FeCoNi in P4/mmm was studied in GGA-PBEsol, where its magnetic moment per atom equals 1.55 μ_B/atom. Experiment gives Fe0.333Co0.333Ni0.333 (alloy, Fm-3m) a saturation moment per atom of 1.702 μB (5 K, SQUID magnetometry).

CaBa8Se3Te6 in P31m was studied in LDA, where its harmonic average of the effective mass of holes over crystal directions equals 0.397 m₀ and its energy relative to the composition-weighted average of Ca3SeTe2 and Ba3SeTe2 in their P-3m1 forms equals 18.49 meV per atom.

A neutral vacant ruthenium site in Zn5Ag2Ru in Fmmm (32-atom supercell, elemental reference states) was studied in GGA-PBEsol, where its ΔE_f equals 0.82 eV.

AuNb(100) in Cmme (d_slab = 7.2 Å) was studied in GGA-PBEsol, where its workfunction equals 4.48 eV.

A neutral vacant calcium site in Rh2LaCa in P4/mmm (calculated in a cell of 32 atoms) was studied in LDA, where its density of electronic states g(E) within roughly 0.4 eV on either side of the Fermi level equals 0.505 states/eV per atom.

ZrHf3C2N2(11-20) in R3m (d_slab = 6.5 Å) was studied in r²SCAN, where its mean NN distance equals 2.130 Å, its film thickness measured between the outermost atomic centers equals 4.872 Å and its smallest interatomic separation equals 2.093 Å.

The (010) surface of Ca2Ir2InSn3 in Cm (6.5 Å film) was studied in GGA-PBEsol (remark: doubtful), where its density of electronic states g(E) within roughly 0.2 eV on either side of the Fermi level equals 0.722 states/eV per atom.

PdLa3(110) in Cmcm (d_slab = 7.3 Å) was studied in r²SCAN, where its workfunction equals 2.75 eV.

Within r²SCAN, Pt5ZrAs in P4/mmm is found to have a lattice parameter a of 4.026 Å and a c of 7.188 Å.

A neutral vacant nickel site in Cu3Ni in I4/mmm (calculated in a cell of 32 atoms) was studied in vdW-DF2, where its density of electronic states g(E) within roughly 0.4 eV on either side of the Fermi level equals 0.498 states/eV per atom.

Within r²SCAN, a neutral vacant titanium site in ZnNbTi2 in P4/mmm (calculated in a cell of 32 atoms) is found to have a density of electronic states g(E) within roughly 0.4 eV on either side of the Fermi level of 1.009 states/eV per atom.

Within SevenNet-0 (machine-learned potential), Zn3HgSTe3 in Amm2 is found to have a V/N of 29.0 Å3/atom.

Gallium-site germanium (4-fold site) in Ga3Pt4Sr2Si in C222 (1 of 9 replaced) was studied in r²SCAN, where its c equals 9.999 Å, its ⟨d_NN⟩ (dopant site, 4-fold coordination) equals 2.489 Å and its change in cell volume per atom equals 0.034 %.

Ta5Te4 in I4/m was studied in GGA-PBEsol, where its elastic Debye temperature θ_D equals 221.2 K.

In4TlI5(100) in Immm (d_slab = 9.6 Å) was studied in HSE, where its calculated smallest valence-to-conduction band gap at the same k-point equals 2.721 eV.

Within r2SCAN+SOC, PtSbSe(11-20) in P3m1 (d_slab = 3.9 Å) (remark: doubtful: it includes the strain energy of another functional's geometry) is found to have a γ_surf of 0.54 J/m^2.